Simulation summary

Compound  Symmetry  System  Functional  Remark  Result  measured
Ag9Al2Sn  P4/mmm  neutral silver-site vacancy (VAg) (site 3 of 4), 24-atom supercell, elemental reference states  MACE-MPA-0 (machine-learned potential)  -  defect formation energy 0.7 eV  -
NNbTa  P-3m1  neutral hydrogen interstitial defect (H_i), 24-atom supercell  optB88-vdW  -  mean density of states in a window of roughly ±0.4 eV centred on EF 0.436 states/eV per atom  -
HgP2  Pna21  cadmium-on-mercury substitution (CdHg), x_Cd = 12.5%  HISS  doubtful: the k-points may have missed a band edge, or a crossing of bands  theoretical width of the largest electronic gap close to EF 2.374 eV; theoretical ε(lowest unoccupied) − ε(highest occupied) 2.374 eV  -
MgO3Zr (0001) surface  R-3  film 9.4 angstroms in thickness  HISS  -  theoretical band-gap energy 6.5 eV  -
Co4FeNi8 (100) surface  C2/m  film 11.7 angstroms in thickness  HSE06 hybrid DFT  -  E_vac − EF 4.3 eV  -
ScW2Al4  I4/mmm  Sn substituting for Al, 1 in 16  AM05  doubtful: it includes the strain energy of another functional's geometry  substitution energy E_sub 0.9 eV  -
NpTe (110) surface  Fm-3m  film 6.5 angstroms in thickness  r²SCAN+SOC  -  net magnetization 2.3 μB/atom  -
CdMg3Se4  P-43m  neutral selenium-site vacancy (VSe), 32-atom supercell, elemental reference states  HSE06 hybrid DFT  doubtful: it includes the strain energy of another functional's geometry  defect formation energy 3.8 eV  -
Cu2MgSe2 (10-11) surface  R-3m  film 10.0 angstroms in thickness  HSEsol  doubtful: it includes the strain energy of another functional's geometry  specific surface energy 0.5 J/m^2  -
CdZn6S7  C2  Ga substituting for Zn (site 3 of 3), 1 in 12  r2SCAN meta-GGA  -  cell parameter a 12.22 Å; unit-cell parameter b 5.489 Å; c lattice constant 8.709 Å; average distance from the dopant site to its 4 nearest neighbors 2.443 Å; per-atom volume change ΔV/V0 1.710 %  -
wolframite-type MgWO4  P2/c  -  WC  -  theoretical width of the largest electronic gap close to EF 3.374 eV; theoretical ε(lowest unoccupied) − ε(highest occupied) 3.374 eV  band gap = 4.06 eV (wolframite, monoclinic)
MoN  P63/mmc  -  r2SCAN meta-GGA  -  mean density of states in a window of roughly ±0.4 eV centred on EF 0.413 states/eV per atom  -
VIrCuGa  -  (110) film, about 10 Å thick, with Ag for the outermost Cu  r2SCAN meta-GGA  -  E_vac − EF 4.7 eV  -
Hf6P2Pt (10-10) surface  P-62m  film 12.7 angstroms in thickness  r2SCAN meta-GGA  -  E_vac − EF 3.9 eV  -
GaAl5As3Sb3  P3m1  Se substituting for As (next to 3 Al and 1 Ga), 1 in 12  HSE06 hybrid DFT  -  theoretical width of the largest electronic gap close to EF 0.433 eV; theoretical ε(lowest unoccupied) − ε(highest occupied) 0.000 eV  -
AgCu7  -  (100) thin film, approximately 7 Å thick, with Rh on the outermost Ag sites  N12-SX  -  E_vac − EF 4.4 eV  -
Au2BaSe4Si (001) surface  I222  film 4.1 angstroms in thickness  HSE06 hybrid DFT  -  theoretical band-gap energy 2.8 eV  -
In5AlAs2Sb4  Pm  Hf substituting for In (site 1 of 5), 1 in 10  HSE06 hybrid DFT  doubtful: it includes the strain energy of another functional's geometry  substitution energy E_sub 1.2 eV  -
Ag2BaY (110) surface  P4/mmm  film 5.3 angstroms in thickness  MS-PBEl  doubtful: it includes the strain energy of another functional's geometry  specific surface energy 0.6 J/m^2  -
AgAu3Sb4Te4  Cm  -  r2SCAN meta-GGA  -  ΔHf 0.0 eV/atom  -
Al3SnSr2  R-3m  silicon-on-aluminum substitution (SiAl), 1 of 12 replaced  MS1  -  mean density of states in a window of roughly ±0.4 eV centred on EF 0.392 states/eV per atom  -
SbSc6Se5 (010) surface  C2/m  film 5.8 angstroms in thickness  PET-OMat-S (machine-learned potential)  -  specific surface energy 0.8 J/m^2  -
BaGa2Si2Sr2  -  (010) thin film, roughly 12 angstroms thick, using the ordered phase's crystallographic axes, outermost barium atoms replaced by calcium  r2SCAN meta-GGA  -  E_vac − EF 3.5 eV  -
MgO10P2V2  C2/m  neutral oxygen-site vacancy (v_O) (site 1 of 4), 30-atom supercell  vdW-DF-cx  -  theoretical width of the largest electronic gap close to EF 2.132 eV; theoretical ε(lowest unoccupied) − ε(highest occupied) 0.000 eV  -
Al2C3Ta2Ti3  R3m  mercury-on-aluminum substitution (HgAl) (next to 6 Al, 3 Ta and 3 Ti), 1 of 8 replaced  SevenNet-l3i5 (machine-learned potential)  -  substitution energy E_sub 1.0 eV  -
AsCNbZr  P-3m1  neutral arsenic-site vacancy (VAs), 32-atom supercell, elemental reference states  MS0  doubtful: it includes the strain energy of another functional's geometry  defect formation energy 2.9 eV  -
stannite Cu2HgSiTe4  I-42m  lead-on-silicon substitution (PbSi), 1 of 4 replaced  vdW-DF3-opt2  -  theoretical ε(lowest unoccupied) − ε(highest occupied) 0.000 eV  -
paratellurite (O2Te)  -  sodium-on-tellurium substitution (NaTe), x_Na = 12.5%  HSE06 hybrid DFT  doubtful: the cell isn't fully relaxed  theoretical width of the largest electronic gap close to EF 0.744 eV; theoretical ε(lowest unoccupied) − ε(highest occupied) 0.000 eV  undoped O2Te (α, P41212): optical gap = 3.75 eV
wurtzite AlAs  -  -  BLYP  -  electron effective mass m* 0.10 m_0  AlAs (F-43m): electron mass = 0.71 m_e (low temperature)
florenskyite (FePTi)  -  -  HSE12s  -  theoretical band-gap energy 0.0 eV  -
CrOCl  Pmmn  sheet, 2 layers  HSE06 hybrid DFT  -  conduction band minimum below the vacuum level 4.4 eV  -
La4Ni3Sb8  Fmm2  neutral antimony-site vacancy (VSb) (site 2 of 3), 30-atom supercell  BEEF-vdW  -  mean density of states in a window of roughly ±0.4 eV centred on EF 0.584 states/eV per atom  -